First-principles data

Q: What does r2SCAN give for erbium nickel gallium silicide (Er3NiGa3Si2) (#189)?
A: The volume is 18 Å³ per atom.

Q: What does r2SCAN give for rubidium manganese oxide (RbMn3O6) (#12)?
A: The volume is 12 Å³ per atom.

Task: estimate the r2SCAN+U+rVV10 result for MgSn(OH)6 (R3).
Answer: volume 8 Å³ per atom

Task: estimate the HSEsol result for strontium monohydride (#164).
Answer: volume 25 Å³ per atom

Q: What does r2SCAN+rVV10 give for Hf2As4O13F2 (#5)?
A: The volume is 16 Å³ per atom.

Q: What does r2SCAN+rVV10 give for TaSiCl8 (#2)?
A: The volume is 27 Å³ per atom.

Task: estimate the r2SCAN result for potassium ruthenium fluoride (KRuF4) (#63).
Answer: volume 16 Å³ per atom

Task: estimate the r2SCAN+rVV10 result for Cs2KAs (P63/mmc).
Answer: volume 43 Å³ per atom

Q: What does r2SCAN give for U4B3C5 (#25)?
A: The volume is 12 Å³ per atom.

Task: estimate the r2SCAN+U result for Cs2V2HBr5 (Amm2).
Answer: volume 31 Å³ per atom

Q: What does r2SCAN give for iron molybdenum nitride (Fe4Mo7N12) (#1)?
A: The volume is 10 Å³ per atom.

Q: What does optB86b-vdW give for tin hexaselenohypodiphosphate (#148)?
A: The volume is 27 Å³ per atom.
When Sn2P2Se6 (P21/c) is measured, the volume is 25.23 Å³/atom (diffraction).

Q: What does r2SCAN+rVV10 give for CoCuSe2Br4 (#5)?
A: The volume is 24 Å³ per atom.

Task: estimate the LDA result for Heusler AlNbCo2.
Answer: volume 12 Å³ per atom

Q: What does HSE06 give for lanthanum cobaltate (#2)?
A: The volume is 11 Å³ per atom.
As measured, LaCoO3 (Pm-3m) has a volume of 11.15 Å³/atom (diffraction).

Q: What does PBE give for gadolinium oxide hydroxide (#11)?
A: The volume is 12 Å³ per atom.

Q: What does r2SCAN+U give for Li3CrO4 (Pmn21)?
A: The volume is 10 Å³ per atom.

Q: What does r2SCAN give for calcium bismuth oxide (Ca6Bi2O9) (#3)?
A: The volume is 16 Å³ per atom.

Q: What does HSE06 give for cubic SrHfO3 (Pm-3m)?
A: The volume is 14 Å³ per atom.

Task: estimate the HSE06 result for LiS (I4/mcm).
Answer: volume 21 Å³ per atom

Task: estimate the r2SCAN+U result for Ba2GeMoO6 (#225).
Answer: volume 13 Å³ per atom

Q: What does r2SCAN give for Ti5Ni3 (P63/mcm)?
A: The volume is 14 Å³ per atom.

Task: estimate the PBE result for ThCr2Si2-type Co2SrP2.
Answer: volume 17 Å³ per atom
Measurements on it find a volume of 16.71 Å³/atom (diffraction).

Q: What does r2SCAN give for promethium magnesium oxide (Pm2MgO4) (#55)?
A: The volume is 13 Å³ per atom.

Task: estimate the rev-vdW-DF2 result for FeOCl-type titanium nitride iodide.
Answer: volume 21 Å³ per atom
Measurements on it find a volume of 20.68 Å³/atom (diffraction).

Q: What does r2SCAN give for YCo (Pm-3m) (no spin)?
A: The volume is 18 Å³ per atom.

Task: estimate the r2SCAN result for hexagonal samarium sesquioxide (#164).
Answer: volume 15 Å³ per atom
In experiments on Sm2O3 (C2/m), the volume is 14.97 Å³/atom (diffraction).

Q: What does PBE give for nickel manganese fluoride (Ni2MnF6) (#65)?
A: The volume is 12 Å³ per atom.

Task: estimate the r2SCAN+rVV10 result for Li2SnO3 (C2/m).
Answer: volume 10 Å³ per atom

Task: estimate the PBE result for intermetallic ErMgSn (#139).
Answer: volume 25 Å³ per atom

Task: estimate the r2SCAN+U result for Sr2CoO5B (#1).
Answer: volume 12 Å³ per atom

Q: What does r2SCAN+U give for barium chromium tungsten oxide (Ba2CrWO6) (#139)?
A: The volume is 13 Å³ per atom.